Calculated properties

triclinic Hf2Pt2S6SeTe [No. 1], on the lattice of Ti2Pt2S6TeSe by DFT-LDA (remark: doubtful: the gap is so narrow that the bands may be crossed or inverted) => theoretical minimum vertical band gap 0.436 eV
orthorhombic BeCd3SeTe3 [No. 38] by HSE12s => theoretical minimum vertical band gap 1.923 eV
monoclinic Be2S3Zn [No. 9] by LC-ωPBE => theoretical minimum vertical band gap 9.170 eV, median photon energy hν for optical transitions 13.09 eV
rhombohedral Be2Pb2S3Se [No. 160] by HSE06 hybrid DFT => theoretical minimum vertical band gap 2.747 eV
C4Br6 [R-3m], at 4.5 GPa by r2SCANh => theoretical minimum vertical band gap 3.375 eV
monoclinic C10H6O6 [No. 15], at 1 GPa by GW (G₀W₀@HSE06) => theoretical minimum vertical band gap 4.930 eV
trigonal AgAlBaF6 [No. 149], at 6 GPa by HSEsol => theoretical minimum vertical band gap 5.001 eV, median photon energy hν for optical transitions 16.70 eV
monoclinic C5H4O3 [No. 14], at 6 GPa by vdW-DF2 => theoretical minimum vertical band gap 3.174 eV
tetragonal F2GaH4Lu [No. 139] by B3PW91 => theoretical minimum vertical band gap 4.877 eV
Tl6WO12 [R-3] by evGW0@PBEsol => theoretical minimum vertical band gap 0.893 eV
Ag4WO5 [I4/m], +2% biaxial strain in the (001) plane, other dimensions held by HSE06 hybrid DFT => theoretical minimum vertical band gap 1.063 eV
orthorhombic Ba2BiLi2Sb [No. 74], -2% biaxial strain in the (001) plane by evGW@r2SCAN => theoretical minimum vertical band gap 0.664 eV
chalcopyrite ZnSnP2 [I-42d], +2% biaxial strain in the (110) plane by HSE06 hybrid DFT => theoretical minimum vertical band gap 1.399 eV, E_strain 8.521 meV atom⁻¹, direction-averaged in-plane stress σip (positive for tension) 2.991 GPa; vs experimental value: unstrained ZnSnP2 (I-42d): band gap = 1.45 eV (298 K)
orthorhombic CuLaS3Sr [No. 63], +1.6% uniaxial strain along [010], other dimensions held by HSE06 hybrid DFT => theoretical minimum vertical band gap 2.560 eV; vs experimental value: unstrained CuLaS3Sr (alloy, Pnma): band gap = 1.86 eV (diffuse reflectance)
hexagonal La2O3 [P-3m1] by HSE06 hybrid DFT => theoretical minimum vertical band gap 5.435 eV; vs experimental value: La2O3 (C-form, Ia-3): optical gap = 5.6 eV (film, onset of strong absorption, UV absorption edge)
WSTe [P63mc] by rev-vdW-DF2 => theoretical minimum vertical band gap 1.526 eV
orthorhombic AsAuS [No. 29], +1.5% biaxial strain in the (001) plane by r2SCAN+D3(BJ) => theoretical minimum vertical band gap 0.947 eV
Al5PAs4 [Imm2], on the lattice of Ga5PAs4 by optB88-vdW => theoretical minimum vertical band gap 1.742 eV
TaO2 [I41/a], +4.5% shear strain between [110] and [001] by mBEEF => theoretical minimum vertical band gap 0.695 eV; vs experimental value: TaO2 (P42/mnm): band gap = 0.3 eV (film, spectroscopic ellipsometry)
tetragonal AgO2Rb5Te [No. 123], on the lattice of Cs5AgO2Te by HSE06 hybrid DFT => theoretical minimum vertical band gap 2.150 eV
rhombohedral In3S6Sc [No. 148] by M06 => theoretical minimum vertical band gap 2.637 eV
delafossite silver aluminum oxide [No. 166], -2.4% uniaxial strain along [1-100], other dimensions held by DFT-LDA => theoretical minimum vertical band gap 2.737 eV
Ba3ZnSe4 [R-3c], +1.6% uniaxial strain along [0001], other dimensions held by evGW@r2SCAN => theoretical minimum vertical band gap 3.228 eV, median photon energy hν for optical transitions 6.976 eV
monoclinic Ag2S8SnY2Zr [No. 12] by SCAN0 => theoretical minimum vertical band gap 1.728 eV
trigonal Br3FH2Y2 [No. 156], on the lattice of Sc2H2FBr3 by DFT-LDA => theoretical minimum vertical band gap 3.533 eV
rhombohedral InPTeZn [No. 160] by HSE06 hybrid DFT => theoretical minimum vertical band gap 1.287 eV
rhombohedral Hg2Mg3STe4 [No. 160], +1% uniaxial strain along [1-100] by HSE06 hybrid DFT => theoretical minimum vertical band gap 1.117 eV, E_strain 0.425 meV atom⁻¹, σ_uniaxial (tensile > 0) 0.426 GPa
triclinic AlPS2Se2 [No. 1] by DFT-LDA => theoretical minimum vertical band gap 1.855 eV
orthorhombic AsB8P6Sb [No. 38], -3.6% uniaxial strain along [001] by GW (G₀W₀@r2SCAN) => theoretical minimum vertical band gap 1.367 eV
BaSiP2O8 [C2/m], -2.4% biaxial strain in the (001) plane, other dimensions held by HSE06 hybrid DFT => theoretical minimum vertical band gap 7.621 eV, E_strain 15.48 meV atom⁻¹, direction-averaged in-plane stress σip (positive for tension) -8.044 GPa
monoclinic Ge3O8Zn2 [No. 12] by GGA-PBEsol => theoretical minimum vertical band gap 2.122 eV
trigonal Al2GaO6Sc [No. 164], on the lattice of ScInAl2O6 by GGA-PBEsol => theoretical minimum vertical band gap 2.799 eV